Computed values

Task: estimate the r2SCAN+rVV10 result for NaCaTmS3 (space group C2/m) (temperature: 300).
Answer: c-axis phonon thermal conductivity κ_ph at T = 300 K (Boltzmann transport equation, r²SCAN meta-GGA) 3.65 W/m·K

Task: estimate the DFT-r2SCAN result for barium magnesium platinum oxide (BaMgPt₂O₆) (space group P3̄1m).
Answer: G 38 GPa and E 100 GPa

Task: estimate the DFT-r2SCAN result for intermetallic LiCu₄Sn (space group F4̄3m).
Answer: average volume per atom 13.8 Å^3/atom

Task: estimate the phonons alone in PBEsol, at 300 K result for scandium zirconium nitride (Sc₃Zr₂N₅) (space group C2/m).
Answer: electron mean free path at 300 K 11.6 nm

Q: What does DFT-r2SCAN give for cobalt tin germanide (Co₃Sn₄Ge₃) (space group Im3̄m)?
A: The B_0 is 111 GPa.

Q: What does r2SCAN+U give for tantalum vanadium oxide (Ta₆V₃O₁₁) (space group P3̄m1)?
A: The B_0 is 220 GPa.

Task: estimate the harmonic phonons (r2SCAN, with PBEsol+U's Born charges) result for strontium iron oxide (Sr₂Fe₂O₅) (space group Ima2).
Answer: softest optical mode frequency at the Γ point (r2SCAN, negative for an unstable mode) 100 cm^-1, ω_max(Γ) (r2SCAN, no LO-TO splitting) 676 cm^-1, lowest phonon frequency at cell-doubling wave vectors from r2SCAN (negative values denote imaginary modes) -53 cm^-1, max. imag. phonon freq. (r2SCAN, listed as negative, 0 if none) -53 cm^-1 and highest r2SCAN phonon frequency 691 cm^-1
Experiment gives Sr2Fe2O5 (Ima2) a highest zone-centre phonon of 660 cm⁻¹ (Raman).

Q: What does DFT-HSE06 give for Bi₆O₆TeCl₄ (space group I4/mmm)?
A: The formation enthalpy is -1.10 eV per atom.